Simulation summary

We ran MACE-MPA-0 (machine-learned potential) on a neutral aluminum monovacancy in a sheet of AlGaSe3 (60-site supercell, all Δμ = 0 relative to the elemental phases) and found that its defect formation enthalpy ΔHf is 3.28 eV. When an atomically thin sheet of Hf2S3Te (C2/m) (N = 4 layers) is calculated with rVV10, the DOS within ~0.2 eV of EF is 0.096 states/eV per atom. We ran PET-OMat-S (machine-learned potential) on NiPd3Zn2(010) surface (Cmmm) (film thickness 19.0 Å) and found that its surface energy γ is 1.31 J m-2. We ran hybrid DFT (HSE06) on a neutral niobium-on-scandium antisite defect in Co4NbSc (F-43m) (24 atoms per supercell) (remark: doubtful: the cells may be in different spin or electronic states, so their differences needn't come from the stated change) and found that its DOS within ~0.4 eV of EF is 0.498 states/eV per atom. When A15 Fe(001) surface (film thickness 11.6 Å) is calculated with DFT (r2SCAN), the surface energy γ is 2.41 J m-2. When Fe (phase not stated) is measured, the mean surface energy is 1.95 J/m² (solid-vapor surface). We ran AM05 on a neutral Sr vacancy in SrZn2Al6 (P4/mmm) (36-atom cell, from the pure elements) (remark: doubtful: it includes the strain energy of another functional's geometry) and found that its defect formation enthalpy ΔHf is 2.55 eV. We ran DFT (r2SCAN) on CoSn2(100) surface (I4/mcm) (film thickness 6.3 Å) and found that its surface energy γ is 0.68 J m-2. When Ti3Ag3S8 (R-3m) is calculated with BEEF-vdW, the DOS within ~0.4 eV of EF is 0.355 states/eV per atom. When a neutral barium monovacancy (next to 3 Ir and 3 Zn) in Ba4CuIrZn2 (P-6m2) (32 atoms per supercell) is calculated with DFT (r2SCAN), the DOS within ~0.4 eV of EF is 0.673 states/eV per atom. We ran r2SCAN+rVV10 on CN4Ti5(110) surface (I4/mmm) (film thickness 8.4 Å) and found that its DOS within ~0.2 eV of EF is 0.387 states/eV per atom. When Si4PN3 (C2/m) is calculated with MS-B86bl (remark: doubtful: the gap is so narrow that the bands may be inverted), the hole eff. mass (directional harmonic avg.) is 0.320 m₀. When BaBi3Ti (P63/mmc) is calculated with r2SCAN+rVV10, the DOS within ~0.4 eV of EF is 0.583 states/eV per atom. We ran DFT (r2SCAN) on a neutral He interstitial in HfCoNi4 (F-43m) (24-atom cell) and found that its DOS within ~0.4 eV of EF is 0.737 states/eV per atom, its near-EF spin polarization is -36.47 %, its total spin magnetic moment of the cell is 10.06 Bohr magnetons and its largest local magnetic moment (spin contribution) is 1.811 Bohr magnetons. When an aluminum-for-magnesium substitution (9-fold site) in AuGa2Mg2 (C2/m) (1/12 substitution) is calculated with rev-vdW-DF2 (remark: doubtful: it includes the strain energy of another functional's geometry), the energy of substitution is 0.49 eV. When CoSSe(001) surface (P213) (film thickness 11.1 Å) is calculated with DFT (r2SCAN), the E_vac − EF is 4.78 eV. When an antimony-for-selenium substitution (site 6 of 8) in HfSe8Ta2Zr (Cm) (1/16 substitution) is calculated with PET-MAD-S 1.6 (machine-learned potential) (remark: doubtful: it includes the strain energy of another functional's geometry), the energy of substitution is 1.89 eV. We ran HISS on CdHg2S3(100) surface (Imm2) (film thickness 12.4 Å) (remark: doubtful: it includes the strain energy of another functional's geometry) and found that its surface energy γ is 0.31 J m-2. We ran DFT (PBEsol) on BiLaO4(001) surface (C2/c) (film thickness 6.2 Å) and found that its computed Eg^dir is 0.918 eV. We ran HSE12s on a neutral niobium-on-aluminum antisite defect in Al4Mo11Nb (I-42m) (32 atoms per supercell) and found that its DOS within ~0.4 eV of EF is 0.377 states/eV per atom. We ran TM on a neutral B vacancy in TaMnB4 (P6/mmm) (48-atom cell) (remark: doubtful) and found that its total spin magnetic moment of the cell is 0.400 Bohr magnetons. We ran BEEF-vdW on a neutral niobium monovacancy (site 3 of 3) in Mo4Nb3 (R3m) (28 atoms per supercell) and found that its DOS within ~0.4 eV of EF is 0.745 states/eV per atom. When GdNbO4 (C2/c) is calculated with hybrid DFT (HSE06), the computed widest band gap in the vicinity of the Fermi level is 5.045 eV, the computed E_LUMO − E_HOMO is 5.045 eV and the largest local magnetic moment (spin contribution) is 6.940 Bohr magnetons. Experiment gives it an optical gap of 4.93 eV (from a fit that allows for excitons, at an unstated temperature, by diffuse reflectance, on a powder). When a neutral oxygen interstitial in Na6OTe2 (P-3m1) (27 atoms per supercell) is calculated with RS-DDH, the computed widest band gap in the vicinity of the Fermi level is 3.019 eV and the computed E_LUMO − E_HOMO is 3.019 eV. When a tantalum-for-molybdenum substitution in D019 Ir3Mo (1/6 substitution) is calculated with DFT (r2SCAN), the DOS within ~0.4 eV of EF is 0.556 states/eV per atom.